First-principles data

When rocksalt CTh [Fm$\bar{3}$m] is calculated with r2SCAN meta-GGA, the resistivity ρ at 300 K is 52.7 uOhm cm. In experiments on CTh (Fm-3m), the resistivity is 25 μΩ cm (298 K, 0.25% free carbon). We ran r²SCAN+rVV10 on a (10$\bar{1}$)-oriented triclinic As$_2$OSe$_2$ surface [P$\bar{1}$] and found that its γ$_{surf}$ is 0.19 J/m². We ran Boltzmann equation in r²SCAN+U on monoclinic NiV$_2$O$_6$ (nickel vanadium oxide) [C2/m] (remark: without scattering by spins) and found that its κ$_L$,max/κ$_L$,min at 300 K from the r²SCAN+U phonon BTE is 2.21, its lattice thermal conductivity along the least conductive direction at 300 K (BTE, r2SCAN+U) is 3.01 W m⁻¹ K⁻¹ and its κ$_l$,avg at T = 300 K from r²SCAN+U is 5.01 W m⁻¹ K⁻¹. When orthorhombic Sr$_3$FeTiO$_7$ (strontium iron titanium oxide) [Aea2] is calculated with r²SCAN+U, the E$_f$ is -2.91 eV per atom. When monoclinic B$_5$LaMgO$_{10}$ [P2$_1$/c] is calculated with r2SCAN meta-GGA, the E$_f$ is -2.91 eV per atom. When AuSb3 [R-3m] is calculated with r²SCAN+rVV10, the E$_f$ is 0.00 eV per atom. We ran r2SCAN meta-GGA on orthorhombic AsCdP [Pna2$_1$] (temperature: 300) and found that its LTC in the direction of easiest heat flow at 300 K from the phonon Boltzmann equation at the r2SCAN level is 7.48 W m⁻¹ K⁻¹, its directionally averaged lattice thermal conductivity κ$_l$ at 300 K for a monoisotopic composition (Peierls–Boltzmann equation, r2SCAN) is 7.07 W m⁻¹ K⁻¹, its four-phonon scattering rate of heat-carrying phonons normalized to their total rate at 300 K (Boltzmann equation, r2SCAN functional) is 8.7 %, its thermal-conductivity-weighted median phonon mean free path at 300 K from r2SCAN BTE calculations is 262.5 nm, its lattice contribution to the thermal conductivity along a at 300 K (Boltzmann transport, r2SCAN functional) is 6.61 W m⁻¹ K⁻¹ and its phonon thermal conductivity along b at 300 K from r²SCAN Boltzmann transport calculations is 6.85 W m⁻¹ K⁻¹. We ran r²SCAN+rVV10 on tetragonal ordered CaTe$_{0.75}$S$_{0.25}$ [P$\bar{4}$m2] and found that its theoretical minimum direct band gap is 3.13 eV. We ran r2SCAN meta-GGA on cubic Al$_5$Se$_4$Te$_4$ [F$\bar{4}$3m] and found that its shear elastic modulus is 3 GPa and its E-modulus is 8 GPa. We ran HSE06 hybrid DFT on rhombohedral ordered Ga$_{0.5}$Al$_{1.5}$O$_3$ [R$\bar{3}$] and found that its theoretical E$_{gap}$ is 6.89 eV. Experimentally, Ga0.5Al1.5O3 (alloy, R-3c) has a band gap of 7.88 eV (film, XPS energy-loss onset). When BeCdSi2P4 [I-4] is calculated with r2SCAN meta-GGA, the frequency increase Δω of the highest Raman mode on a linear contraction of 1% is 22.0 cm^-1. When orthorhombic BaDyCuTe$_3$ (barium dysprosium copper telluride) [Cmcm] is calculated with r²SCAN+rVV10, the mean linear thermal expansion coefficient at 300 K within the full quasi-harmonic approximation (r2SCAN) is 16.2 ×10⁻⁶ K⁻¹, the percentage of the positive CTE contribution offset by negative-Grüneisen modes at 300 K (r2SCAN) is 0.00 % and the adiabatic temperature rise per unit pressure at 300 K from dispersion-corrected r2SCAN is 10.15 K/GPa. We ran HSE06 hybrid DFT on BiMoO4 [P-1] (temperature: 300) and found that its relative weight of the four-phonon channel in the scattering of phonons that carry heat, from HSE06-based Boltzmann transport at 300 K is 17.7 % and its phonon mean free path at 50% cumulative lattice thermal conductivity at 300 K (BTE, HSE06) is 4.7 nm. We ran r²SCAN+rVV10 on Bi2Sb2Te3Se3 [R3m] and found that its thermal-conductivity-weighted median phonon mean free path at 300 K from r2SCAN BTE calculations is 26.2 nm, its directionally averaged lattice thermal conductivity κ$_l$ at 300 K for a monoisotopic composition (Peierls–Boltzmann equation, r2SCAN) is 1.45 W m⁻¹ K⁻¹ and its four-phonon scattering rate of heat-carrying phonons normalized to their total rate at 300 K (Boltzmann equation, r2SCAN functional) is 7.0 %. We ran r2SCAN meta-GGA on NbO(AsO4) [P4/n] and found that its ε$_{elec}$ from r2SCAN is 4.07. We ran r2SCAN meta-GGA on a (20$\bar{2}$3)-oriented trigonal Ti-Ta-Nb compound TiTa$_6$Nb$_2$ surface [P$\bar{3}$m1] and found that its γ$_{surf}$ is 2.52 J/m².